{"formula": "scandium vanadium oxide (ScVO4)", "sg": "I4_1/amd, no. 141", "case": "same cell size and shape as DyVO4", "xc": "DFT-HSE06", "calculated band gap [eV]": 4.07, "lab value": "unstrained ScVO4 (I41/amd): optical gap 3.49 eV (77 K, lowest band of the luminescence excitation spectrum)"}
{"formula": "zirconium tantalum carbide (ZrTa2C)", "sg": "Cmmm, no. 65", "case": "+2% biaxial (001) strain at constant perpendicular cell length", "xc": "HISS", "calculated band gap [eV]": 0.00}
{"formula": "Fe-Al compound FeAl", "sg": "Pm-3m, no. 221", "xc": "DFT-HSE06", "calculated band gap [eV]": 0.00, "lab value": "band gap 0 eV (metallic, no gap)"}
{"formula": "Ta-V compound Ta5V", "sg": "P4/mmm, no. 123", "xc": "DFT (LDA)", "calculated band gap [eV]": 0.00}
{"formula": "AlB2-type TiB2", "case": "+2.4% isotropic strain within the (10-10) plane", "xc": "DFT-HSE06", "calculated band gap [eV]": 0.00, "lab value": "unstrained TiB2 (P6/mmm): band gap 0 eV (a metal, no gap)"}
{"formula": "cinnabar-type HgSe", "case": "+3% isotropic strain within the (11-20) plane", "xc": "r2SCAN+D3(BJ)-ATM", "calculated band gap [eV]": 1.28, "lab value": "unstrained HgSe (F-43m): band gap 0.0 eV (zero-gap material)"}
{"formula": "ordered Sc0.5Al0.5N", "sg": "P4/mmm, no. 123", "xc": "DD-PBE0", "calculated band gap [eV]": 1.40}
{"formula": "RbPdO6Br", "sg": "P312, no. 149", "case": "same cell size and shape as CsPdO6Br", "xc": "DFT-r2SCAN", "calculated band gap [eV]": 1.93}
{"formula": "gallium yttrium nitride (GaY4N5)", "sg": "Imm2, no. 44", "xc": "DFT-HSE06", "calculated band gap [eV]": 2.52}
{"formula": "Sr2CdB2O6", "sg": "C2/m", "xc": "HISS", "calculated band gap [eV]": 5.98}
{"formula": "LaH2Br", "sg": "R-3m, no. 166", "case": "under 4.5 GPa", "xc": "TASK", "calculated band gap [eV]": 3.44}
{"formula": "V3CN2", "sg": "Amm2, no. 38", "xc": "DFT (LDA)", "calculated band gap [eV]": 0.00}
{"formula": "AsTe2", "sg": "P-3m1, no. 164", "xc": "HSEsol+SOC", "calculated band gap [eV]": 0.00}
{"formula": "La-Hf-Sc-Ga compound La3HfSc2Ga6", "sg": "Cmmm, no. 65", "xc": "HISS", "calculated band gap [eV]": 0.00}
{"formula": "Au-Zn-Cu compound Au6Zn2Cu", "sg": "P-1, no. 2", "xc": "DFT (LDA)", "calculated band gap [eV]": 0.00}
{"formula": "In4BSb5", "sg": "R3m", "xc": "DFT-HSE06", "calculated band gap [eV]": 0.00}